Computed values

Formula & Space group & Method & Remark & Result & experiment \\
\hline
cubic ClCrSe & F-43m & DFT-HSE06 & - & theoretical direct band gap 2.46 eV & - \\
orthorhombic Li$_{2}$BeF$_{4}$ (FLiBe) & Cmcm & DFT-HSE06 & - & theoretical direct band gap 10.69 eV & - \\
KH2ClF6 & C2/m & DFT-HSE06 & - & theoretical direct band gap 5.95 eV; volumetric mass density 1.74 g/cm³; E$_{hull}$ (compound itself excluded from the hull) 54 meV per atom & - \\
orthorhombic CsHfLiTe$_{3}$ & Cmcm & DFT-r2SCAN & - & theoretical direct band gap 0.70 eV & - \\
rhombohedral Br$_{2}$CLu$_{2}$ & R-3m & DFT-HSE06 & - & theoretical direct band gap 1.82 eV & - \\
tetragonal AuMn$_{2}$NaP$_{2}$ & I4mm & DFT-HSE06 & - & theoretical direct band gap 1.03 eV & - \\
LaAcGa2O6 & R32 & DFT-HSE06 & - & theoretical direct band gap 5.26 eV & - \\
rhombohedral PbS$_{4}$Sb$_{2}$ & R-3m & DFT-HSE06 & - & theoretical direct band gap 1.29 eV; volumetric mass density 5.15 g/cm³ & PbS4Sb2 (zinckenite, P63): density = 5.16 g/cm³ (natural mineral, specific gravity); PbS4Sb2 (zinkenite, F5_6 orthorhombic, Pnma): band gap = 1.13 eV (300 K, photoconductivity spectra) \\
LN-type zinc metatitanate & - & DFT-HSE06 & - & theoretical direct band gap 4.62 eV & ZnTiO3 (R-3): band gap = 3.06 eV \\
trigonal Cd$_{2}$Cl$_{6}$Sr & P-31m & DFT-HSE06 & - & theoretical direct band gap 5.54 eV & - \\
orthorhombic BaPdTe$_{2}$ & Cmcm & DFT-HSE06 & - & theoretical direct band gap 0.34 eV & - \\
yellow-phase cesium tin iodide & Pnma & DFT-HSE06 & - & theoretical direct band gap 2.76 eV & - \\
scheelite-type CaF$_{4}$Zn & - & DFT-HSE06 & - & theoretical direct band gap 7.76 eV & - \\
3R-molybdenum ditelluride & R3m & DFT-HSE06 & - & theoretical direct band gap 1.53 eV & MoTe2 (P63/mmc): smallest direct gap = 1.06 eV (roughly, as the A exciton's energy, at an unstated temperature, by spectroscopic ellipsometry, on exfoliated multilayer flakes) \\
tetragonal Au$_{2}$BaSe$_{2}$ & I4$_{1}$/amd & DFT-HSE06 & - & theoretical direct band gap 2.32 eV & - \\
tetragonal Cl$_{8}$MgO$_{6}$Tb$_{6}$ & P-4m2 & DFT-HSE06 & 4f levels left out & theoretical direct band gap 5.85 eV & - \\